First-principles data

Crystal; Space group; Case; Theory; Remark; Cell volume per atom [Å^3/atom]; experiment
YPb2; I4_1/amd; -; LDA; -; 28.6; YPb2 (Cmcm): volume = 27.77 Å³/atom (diffraction)
NbFe6Ge4Si2; P6/mmm; -; PBEsol; doubtful; 12.5; -
PbHfS3; R3m; -; HSE06; -; 25.2; PbHfS3 (Pnma): volume = 23.40 Å³/atom (diffraction)
Sc6WO12; R-3; at a pressure of 1.5 GPa; PET-OMat-S+D3(BJ) (machine-learned potential); -; 11.4; Sc6WO12 (R-3) at ambient pressure: volume = 11.66 Å³/atom (diffraction)
Sn2TaZrO6; R3m; -; r²SCAN; -; 14.1; -
Cs2K4I5Br; Amm2; -; HSE06; -; 49.8; -
Sr3Pd3Ga2Sn; Amm2; -; r²SCAN; -; 23.5; -
C7H13Cl2N; P2_12_12_1; at a pressure of 2 GPa; r2SCAN+D3(BJ)-ATM; -; 8.3; C7H13Cl2N (P212121) at ambient pressure: volume = 9.96 Å³/atom (293 K, diffraction)
TiSn2TaO6; Fm-3m; -; SevenNet-0 (machine-learned potential); -; 13.0; -
LaCdIn2Al4; P4/mmm; under uniaxial strain of +3% in the [110] direction; PBEsol; -; 22.9; -
HfPtGe; Pnma; +1.5% biaxial strain in the (010) plane; r²SCAN; -; 17.0; -
IrNiAg3Ru2; Cm; -; PBEsol; -; 14.5; -
Ni2Ag2Cu3Al3; Cm; at a pressure of 12 GPa; EAM (force field); doubtful: this method may have relaxed the cell to another structure than the given one; 13.5; -
CdAs2 (cadmium diarsenide); I4_122; -; r²SCAN; -; 25.5; -
CdZrN2; I4_1/amd; under uniaxial strain of +1% in the [001] direction; PET-OMAD-S (machine-learned potential); -; 12.7; -
tausonite (strontium titanate); -; -; vdW-DF-C09; -; 11.9; volume = 11.85 Å³/atom (diffraction)